When CrF2 (P2_1/c) is calculated with LDA, the largest local magnetic moment (spin contribution) is 3.720 μB. Measurements on CrF2 (P21/c) find an ordered moment of 3.96 μB (distorted rutile, for Cr). When Mn3O4 (I41/amd) is calculated with LDA (remark: not the ground state; doubtful: it relaxed to a cell whose proportions differ from the given one's by over 8%), the magnetic moment is 1.29 μ_B/atom. In experiments on it, the saturation moment per atom is 0.2643 μB (spinel, single crystal, magnetometry). We ran PBE+D3(BJ) on S2Se2SnZr (Pm) (+3.6% biaxial strain in the (100) plane, other dimensions held) and found that its E(ε) − E(0) is 21.72 meV/atom and its average in-plane stress (tensile positive) is 3.751 GPa. We ran PET-MAD-S 1.6 (machine-learned potential) on delafossite AgInO2 (-1% biaxial strain in the (0001) plane) and found that its E(ε) − E(0) is 1.840 meV/atom and its average in-plane stress (tensile positive) is -2.041 GPa. We ran SCAN on CNNbV (P3m1) and found that its E_f is -0.85 eV atom⁻¹. When Al2InN3 (P3m1) is calculated with MACE-MPA-0+D3(BJ) (machine-learned potential), the atomic volume is 12.0 Å³/atom. We ran r2SCAN on AsPd3 (I-4) and found that its density of states N(E) averaged over approximately EF ± 0.4 eV is 0.413 states/eV per atom. When Mg2Bi2Te5 (P-3m1) is calculated with rVV10 (remark: without LO-TO splitting), the maximum zone-center phonon frequency (no LO-TO splitting) is 276 1/cm.